compound & space group & system & theory & remark & calculated minimum vertical band gap [eV] & experimental value \\
\hline
Pb2SSe & P3m1 & - & r²SCAN & - & 1.130 & PbS0.5Se0.5 (alloy, Fm-3m): band gap 0.33 eV (300 K) \\
rocksalt PbSe & - & biaxially strained by -0.8% in the (001) plane & PBEsol+SOC & - & 0.271 & unstrained PbSe (rocksalt, Fm-3m): smallest direct gap 0.29 eV (300 K) \\
zincblende BeSe & - & - & HSE06@PBE & - & 5.502 & smallest direct gap 5.5 eV (zincblende, direct gap at zone centre) \\
ZrSiC$_2$ & P3m1, trigonal & biaxially strained by -1.5% in the (0001) plane & GGA-PBE & - & 0.561 & - \\
InAl3P4 & P-43m & - & HSE06@PBE & - & 2.404 & - \\
GaAl2As3 & I-4m2 & - & HSE & - & 2.079 & - \\
B1 CaS & - & at 4 gigapascals & LDA & - & 2.881 & CaS (NaCl type, Fm-3m) at ambient pressure: smallest direct gap 5.34 eV (single crystal, 2 K, direct gap at X point) \\
ordered Cd$_{0.5}$Zn$_{0.5}$Se & P-4m2, tetragonal & at 6 gigapascals & HSE06@PBE & - & 2.010 & Cd0.5Zn0.5Se (alloy, F-43m) at ambient pressure: band gap 2.1 eV (experimental value quoted from Adachi's 2009 compilation) \\
InB$_2$N$_2$P & P3m1, trigonal & - & r²SCAN & - & 0.565 & - \\
ordered Sc$_{0.5}$Ga$_{0.5}$N & R-3m, rhombohedral & +1% (0001) biaxial strain, out-of-plane dimension fixed & GGA-PBE & - & 2.449 & - \\
wurtzite CdS & P6$_3$mc, hexagonal & at 1 gigapascals & HSE & - & 2.036 & CdS (P63mc) at ambient pressure: band gap 2.42 eV (bulk) \\
ordered Ge$_{0.5}$Si$_{0.5}$C & R3m, rhombohedral & biaxially strained by +1.6% in the (0001) plane & GGA-PBEsol & - & 2.007 & - \\
BN & P-6m2 & - & HSE06@PBE & - & 5.835 & BN (hexagonal layered, P63/mmc): smallest direct gap 6.36 eV (film, 300 K, photocurrent excitation spectroscopy) \\
In2AlP3 & I-4m2 & - & PBE0@PBE & - & 2.743 & - \\
wurtzite AlN & P63mc & - & GW (G0W0@PBEsol) & - & 5.779 & band gap 6.0 eV (wurtzite, 300 K) \\
zinc-blende CdTe & F-43m & -1.2% biaxial strain in the (001) plane & PBE0 & - & 2.131 & unstrained CdTe (F-43m): band gap 1.56 eV (0 K) \\
GaBPSb & P3m1, trigonal & - & LDA & - & 0.929 & - \\
RbO$_3$Br & R3m, rhombohedral & - & HSE06@PBE & - & 5.258 & - \\
Ca3BN3 & P4/mmm & -3.6% biaxial strain in the (001) plane, other dimensions held & HSE06@PBE & - & 1.642 & - \\
KLiTe & P4/nmm, tetragonal & - & SCAN & - & 3.044 & - \\
NaPF$_6$ & Fm-3m, cubic & biaxially strained by +4.5% in the (001) plane & HSE06@PBE & - & 9.493 & - \\
cubic SrCl$_2$ & - & at 4.5 gigapascals & GW (G0W0@LDA) & doubtful: the step to a band edge, which was taken from another method's bands, may not hold here & 7.987 & SrCl2 (Fm-3m) at ambient pressure: band gap 7.5 eV \\
2H-SnS$_2$ & P-3m1, trigonal & at 6 gigapascals & PBEsol+D3(BJ) & - & 1.535 & SnS2 (CdI2 type (C6), P-3m1) at ambient pressure: smallest direct gap 2.88 eV (direct transition, optical absorption) \\
rocksalt LiI & - & uniaxial strain ∥ [001]: -1% & PBE0 & - & 6.150 & unstrained LiI (Fm-3m): band gap 5.9 eV \\